InScAlN3 (space group Cm, #8)
functional: PBE
m_e*: 0.27 m_e

Ba2AlTaO6 (space group Fm-3m, #225), relaxed from Fm-3m
functional: RPBE
Poisson's ratio (Hill): 0.240
polycrystalline longitudinal sound velocity: 6.146 km/s
speed of sound (shear waves, polycrystal): 3.595 km/s
Debye characteristic temperature from elastic data: 501.5 K

hcp Re (space group P63/mmc, #194), +1.6% uniaxial deformation along [1-100], cell otherwise fixed
functional: PET-OMat-S (machine-learned potential)
remark: without LO-TO splitting
maximum zone-center phonon frequency (no LO-TO splitting): 114 cm-1

FePtNi2 (space group R-3m, #166)
functional: EAM (force field)
remark: without LO-TO splitting
maximum zone-center phonon frequency (no LO-TO splitting): 291 cm-1

CuZnO2 (space group P3m1, #156), at 12 GPa
functional: PBEsol
DOS within ~0.2 eV of E_F: 0.597 states/eV per atom
mean Fermi velocity ⟨v_F⟩: 2.360 10⁵ m/s
enthalpy relative to the Cm phase: -11.03 meV/atom

FeCoB2 (space group Pmn21, #31)
functional: MACE-MPA-0 (machine-learned potential)
configurational energy (P21/m ordering taken as zero): -3.373 meV/atom

ZrSnS4 (space group C2/m, #12)
functional: PBE+D3(BJ)
volume per atom: 22.4 Å3/atom

Hf2WNbO8 (space group Cmmm, #65)
functional: PET-OMat-S (machine-learned potential)
compression modulus: 202 GPa

CrTiNbN3 (space group P-3m1), +1.2% uniaxial strain along [0001]
functional: RPBE
calculated bandgap: 0.00 eV

In4SeS3 (space group Pm, #6)
functional: GW (G₀W₀@PBE)
calculated bandgap: 1.32 eV

YScAl2O6 (space group P-3m1, #164)
functional: r²SCAN
cell parameter a: 3.334 angstrom
unit cell dimension c: 11.48 angstrom
mass density: 4.264 g/cm3
average nearest-neighbor distance ⟨d_NN⟩: 1.921 angstrom

rutile SnO2 (space group P42/mnm, #136), ε_biax = +3% in the (001) plane, all other strains zero
functional: PBEsol
lowest zone-center optical phonon frequency (negative if imaginary): 134.0 cm-1

alpha-BiFeO3, (0001) biaxial strain, ε = +1.5%
functional: TPSS
hole effective mass m_h* harmonically averaged over directions: 3.410 m_e
highest spin magnetic moment among all atomic sites: 3.762 Bohr magnetons
experiment: unstrained BiFeO3 (R3c): ordered moment = 3.8 μB (for Fe, approximate)

KPb2PCl2 (space group P-6m2, #187), at 6 GPa
functional: PBE+D3(BJ)
lowest zone-center optical phonon frequency (negative if imaginary): 56.72 cm-1

ZrGe2SiO8 (space group C2, #5), (001) biaxial strain, ε = -1.5%
functional: SevenNet-l3i5 (machine-learned potential)
strain energy: 0.711 meV/atom
⟨σ_∥⟩ (tension positive): -0.409 GPa

Sc2InAlN4 (space group P2/m, #10), (010) biaxial strain, ε = -2%
functional: PBE
calculated minimum direct band gap: 1.453 eV

AuPdIn (space group F-43m)
functional: PBEsol
calculated bandgap: 0.00 eV

wurtzite CdSe (space group P63mc, #186), +1.5% uniaxial deformation along [0001]
functional: PBE+D3
volume per atom: 28.8 Å3/atom
experiment: unstrained CdSe (P63mc): volume = 28.05 Å³/atom (diffraction)

BaSrScTaO6 (space group P4/nmm, #129)
functional: r2SCAN0
calculated bandgap: 5.82 eV

SiGe (space group Imm2, #44), (010) biaxial strain, ε = +0.5%
functional: GFN1-xTB (tight binding)
strain energy: 0.520 meV/atom
⟨σ_∥⟩ (tension positive): 0.724 GPa

orthorhombic Bi2S3, (001) biaxial strain, ε = +1.2%
functional: PBE+D3
calculated minimum direct band gap: 1.359 eV
experiment: Bi2S3 (Pnma): smallest direct gap = 1.7 eV (electrodeposited film)

delafossite CrCuO2, at 10 GPa
functional: PBEsol
cell parameter a: 2.890 angstrom
unit cell dimension c: 16.86 angstrom
mass density: 6.029 g/cm3
average nearest-neighbor distance ⟨d_NN⟩: 1.842 angstrom
⟨d⟩ from the Cu site to its 2 NNs: 1.808 angstrom
experiment: CrCuO2 (delafossite 3R, R-3m) at ambient pressure: a = 2.973, c = 17.086 Å (ceramic, 300 K, hexagonal setting, powder XRD)

willemite-II Si3N4 (space group I-43d)
functional: PBE
modulus of rigidity (Hill average): 149.5 GPa
VRH Young's modulus: 374.0 GPa
relative energy E_rel (reference: P63/m structure): 99.05 meV/atom
experiment: Si3N4 (P63/m): Young's modulus = 310 GPa (ceramic, hot-pressed, >95% Si3N4); Si3N4 (phase not stated): shear modulus = 122 GPa

W3VS4Se4 (space group P-6m2, #187)
functional: LDA
total magnetic moment per atom: 0.00 μB per atom

Pb2ZrTiO6 (space group Amm2)
functional: PBE
remark: doubtful: the result may have an error that comes from the set-up or the analysis
m_e*: 0.52 m_e

GeSiO4 (space group Cm, #8), Cm site ordering, fraction of unlike pairs = 25%
functional: LDA
remark: doubtful: it includes the strain energy of another functional's geometry
energy relative to the Cm ordering with 75% unlike pairs: -2.740 meV/atom

MnCoP (space group Pnma, #62)
functional: optB86b-vdW
total magnetic moment per atom: 0.90 μB per atom
experiment: saturation moment per atom = 1 μB (approximate)

CuPt-ordered InGaP2, (0001) biaxial strain, ε = +1.5%
functional: PBEsol
lattice strain perpendicular to the (0001) planes: -0.795 %

rock-salt ZnSe
functional: PW91
volume per atom: 19.3 Å3/atom
experiment: ZnSe (F-43m): volume = 22.55 Å³/atom (diffraction)

HgZnSTe (space group P3m1), at 4.5 GPa
functional: PBEsol
cell parameter a: 4.032 angstrom
unit cell dimension c: 6.965 angstrom
mass density: 7.208 g/cm3
average nearest-neighbor distance ⟨d_NN⟩: 2.451 angstrom
smallest first-neighbour distance of tellurium: 2.574 angstrom
largest Te–ligand distance in the first coordination shell: 2.715 angstrom

Ga3AsSb2 (space group Imm2, #44), -0.8% uniaxial deformation along [100]
functional: PET-OMAD-S (machine-learned potential)
strain energy: 0.394 meV/atom
σ (uniaxial, tension positive): -0.610 GPa

Mn2AuNiSb2 (space group P-62m, #189)
functional: PBE
DOS within ~0.4 eV of E_F: 0.687 states/eV per atom
spin polarization around the Fermi energy: -25.94 %
highest spin magnetic moment among all atomic sites: 3.747 Bohr magnetons